{"formula": "SrSn2", "sg": "P-3m1, no. 164", "xc": "DFT-PBEsol", "density of states within about 0.4 eV of the Fermi level [states/eV per atom]": 0.143}
{"formula": "La2Cu4AsP2", "sg": "C2221", "xc": "DFT (r2SCAN)", "density [g/cm³]": 6.719, "mean distance to the nearest neighbour [Å]": 2.520, "lattice constant a [Å]": 5.770, "lattice constant b [Å]": 19.86, "lattice constant c [Å]": 5.771, "mean distance from P to its 4 nearest neighbours [Å]": 2.385}
{"formula": "ordered Mg0.75Cd0.25Te", "sg": "Pm-3m, no. 221", "xc": "DFT-PBEsol", "volume [Å³/atom]": 26.2}
{"formula": "BaAg2InSn", "sg": "Imm2, no. 44", "xc": "DFT (r2SCAN)", "formation energy [eV/atom]": -0.40}
{"formula": "Ta2PdSe6", "sg": "C2/m, no. 12", "case": "neutral Ta antisite on the Pd site, 45-atom host supercell, chemical potentials taken from the elemental phases", "xc": "rVV10", "formation energy [eV]": 0.71}
{"formula": "Y2PtAl", "sg": "P4/mmm", "case": "(110) surface, 7.5 Å film", "xc": "DFT (r2SCAN)", "surface energy [J/m2]": 1.23}
{"formula": "Zr3SnN", "sg": "Cmcm, no. 63", "case": "substitutional Ge impurity at the Sn site, 1 out of 6", "xc": "r²SCAN+SOC", "density of states within about 0.4 eV of the Fermi level [states/eV per atom]": 0.454}
{"formula": "ordered Mg0.75Cd0.25Se", "sg": "P-43m, no. 215", "case": "substitutional Sb impurity at the Se site, 1 out of 16", "xc": "r²SCAN+rVV10", "substitution energy [eV]": 3.42}
{"formula": "CaMg5P4", "sg": "P-3m1, no. 164", "case": "neutral P vacancy (next to 3 Ca and 4 Mg), supercell size: 40 atoms", "xc": "DFT-PBEsol", "remark": "doubtful: the moment doesn't fit the electron count, so bands are partly filled on this k-mesh", "net spin moment of the cell [μB]": 0.883, "largest spin moment on one atom [μB]": 0.028}
{"formula": "HfSnSe2Te2", "sg": "P-3m1, no. 164", "case": "neutral Te antisite on the Sn site, 24-atom host supercell, chemical potentials taken from the elemental phases", "xc": "rVV10", "formation energy [eV]": 1.01}
{"formula": "Al3Ga3PAs2Sb3", "sg": "Cm, no. 8", "xc": "hybrid DFT (HSE06)", "density [g/cm³]": 4.545, "mean distance to the nearest neighbour [Å]": 2.481, "lattice constant a [Å]": 13.79, "lattice constant b [Å]": 4.162, "lattice constant c [Å]": 11.77, "β of the conventional cell [°]": 115.2}
{"formula": "wolframite-type scandium niobate", "sg": "P2/c, no. 13", "case": "substitutional Hf impurity at the Nb site, 1 out of 4", "xc": "r²SCAN+rVV10", "net spin moment of the cell [μB]": 1, "largest spin moment on one atom [μB]": 0.138}
{"formula": "scheelite-type calcium molybdate", "xc": "DFT (r2SCAN)", "volume [Å³/atom]": 13.0, "expt.": "volume = 12.99 Å³/atom (298 K, diffraction)"}
{"formula": "RbCa2Cl5", "sg": "Immm, no. 71", "case": "(100) face, 4.2 Å slab", "xc": "hybrid DFT (HSE06)", "computed band gap [eV]": 5.92}
{"formula": "Al2MnWO8", "sg": "Cmmm, no. 65", "xc": "r²SCAN+rVV10", "net magnetic moment [μB/atom]": 0.25}
{"formula": "Rb4TlF5", "sg": "I4, no. 79", "case": "neutral F vacancy (6-fold site), supercell size: 40 atoms", "xc": "DFT-PBEsol", "net spin moment of the cell [μB]": 1, "largest spin moment on one atom [μB]": 0.090}